Simulation summary

We ran GFN1-xTB (tight binding) on InAl4P2As3 (Imm2, orthorhombic) and found that its average volume per atom is 22.3 Å³/atom.
We ran rev-vdW-DF2 on CaAt2 (P-3m1, trigonal) and found that its average volume per atom is 43.0 Å³/atom.
When Sc2AsSb (R-3m, rhombohedral) is calculated with SevenNet-l3i5 (machine-learned potential), the average volume per atom is 23.0 Å³/atom.
When Cd7HgSeTe7 (R3m, rhombohedral) is calculated with DFT-PBEsol, the average volume per atom is 33.5 Å³/atom.
We ran vdW-DF3-opt1 on HgMg2S2Te (P3m1, trigonal) and found that its average volume per atom is 26.6 Å³/atom.
We ran DFT (r2SCAN) on AuIn2 (Pnma, orthorhombic) ((100) biaxial strain, ε = +0.8%) and found that its average volume per atom is 22.7 Å³/atom. When unstrained AuIn2 (Fm-3m) is measured, the volume is 22.91 Å³/atom (diffraction).
When Cd5Mg3S7Te (Cm) is calculated with PET-OMat-S (machine-learned potential), the average volume per atom is 26.1 Å³/atom.
We ran MACE-MPA-0 (machine-learned potential) on ZnGa2SnO6 (R3) and found that its average volume per atom is 10.9 Å³/atom.
We ran DFT (r2SCAN) on KRb3Na2Ir2Br12 (Cm, monoclinic) and found that its average volume per atom is 33.1 Å³/atom.
When DyPo (R-3m, rhombohedral) ((11-20) biaxial strain, ε = +2.4%) is calculated with DFT-PBEsol, the average volume per atom is 33.0 Å³/atom. Experiment gives unstrained DyPo (Fm-3m) a volume of 29.99 Å³/atom (diffraction).
When Ba4Ru2SO7 (C2/m, monoclinic) is calculated with hybrid DFT (HSE06), the average volume per atom is 16.3 Å³/atom.
We ran SCAN+rVV10 on RbH2I (Pmmn, orthorhombic) (remark: doubtful: it relaxed to a cell whose proportions differ from the given one's by over 8%) and found that its average volume per atom is 26.9 Å³/atom.